Computed values

| formula | space group | case | theory | remark | result | observed |
|---|---|---|---|---|---|---|
| calcium tantalum vanadium oxide CaTaVO6 | P1 | - | r2SCAN+rVV10 | - | position of the strongest infrared absorption line 719 1/cm; maximum IR mode intensity 1872 km/mol per formula unit; total integrated infrared absorption intensity per unit volume 91.04 km/mol per Å³; fraction of the total IR intensity in the strongest line 18 %; maximum zone-center phonon frequency without the nonanalytic correction 904 1/cm | - |
| copper tantalum nitride CuTaN2 | P2_1/m | - | PBEsol | without LO-TO splitting | highest optical phonon frequency at Γ 780 1/cm | - |
| lead erbium mercury selenide Pb4Er4HgSe11 | C2/m | - | HSE06 | 4f levels left out | computed smallest direct band-gap energy E_g,dir 2.25 eV | - |
| CsCl-type PdLi | Pm-3m | - | r2SCAN | - | atomic volume 13.0 Å³/atom | volume = 13.19 Å³/atom (diffraction) |
| In2Se3 | C2/m | temperature: 300 | r2SCAN | - | four-phonon scattering rate of heat-carrying phonons normalized to their total rate at 300 K (Boltzmann equation, r2SCAN functional) 16 %; Λ at κ_cum/κ_L = 0.5 (r2SCAN phonon BTE, 300 K) 6.2 nm | - |
| intermetallic LuZn4 | I4/mmm | - | r2SCAN | - | atomic volume 17.1 Å³/atom | - |
| strontium thorium oxide SrThO3 | Pnma | - | r2SCAN | - | atomic volume 17.0 Å³/atom | - |
| cesium potassium calcium fluoride Cs2KCa2F7 | I4/mmm | - | HSE06 | - | computed smallest direct band-gap energy E_g,dir 8.26 eV; crystallographic density D_x 3.59 g/cm^3; formation energy ΔE_cp relative to the most competing phases 23 meV atom⁻¹ | - |
| potassium titanium oxide K2Ti2O5 | C2/m | - | r2SCAN+rVV10 | - | wavenumber of the softest optical phonon -8 1/cm; maximum zone-center phonon frequency with LO-TO splitting 941 1/cm | - |
| indium tantalum fluoride In3TaF6 | P-1 | - | r2SCAN | - | crystallographic density D_x 5.51 g/cm^3; formation energy ΔE_cp relative to the most competing phases 27 meV atom⁻¹; cohesive energy (E_coh) 4.52 eV atom⁻¹; DOS at the Fermi level 0.07 per eV per atom | - |
| K2Zr(BO3)2 | R-3m | - | HSE06 | - | formation enthalpy -2.73 eV atom⁻¹ | - |
| magnesium iridium antimonide MgIrSb | F-43m | - | r2SCAN with the coupling to phonons | - | r2SCAN Sommerfeld coefficient 6.34 mJ/(mol K²) | - |
| Mg3InSb3 | C2221 | - | r2SCAN | - | crystallographic density D_x 4.20 g/cm^3; formation energy ΔE_cp relative to the most competing phases 60 meV atom⁻¹; cohesive energy (E_coh) 2.55 eV atom⁻¹ | - |
| Zn2SbI | Pna2_1 | temperature: 300 | Boltzmann equation in PET-MAD, on a structure that the potential relaxed and DFT didn't | - | coherence (tunnelling) conductivity normalised to total κ_L at 300 K (BTE, MLIP force constants) 25 %; fractional four-phonon scattering rate Γ_4/Γ_tot of heat-carrying phonons at 300 K from the Boltzmann transport equation (BTE) using an ML interatomic potential 15 %; phonon mean free path at 50% cumulative lattice thermal conductivity at 300 K (BTE, machine-learning potential) 14.9 nm | - |
| Ni3Si7P10 | C2 | - | PBEsol, quasi-harmonic to first order | - | PBEsol mean coefficient of linear thermal expansion (CLTE) between 300 and 1000 K 4.6 10⁻⁶/K; direction-averaged linear CTE at 300 K from PBEsol 3.3 10⁻⁶/K; PBEsol Grüneisen parameter γ at 300 K 0.55; isochoric thermal pressure coefficient at 300 K calculated with the PBEsol functional 1.09 MPa/K | - |
| potassium scandium telluride KScTe2 | R-3m | - | HSE06 | - | total magnetic moment per atom 0.00 μ_B/atom | - |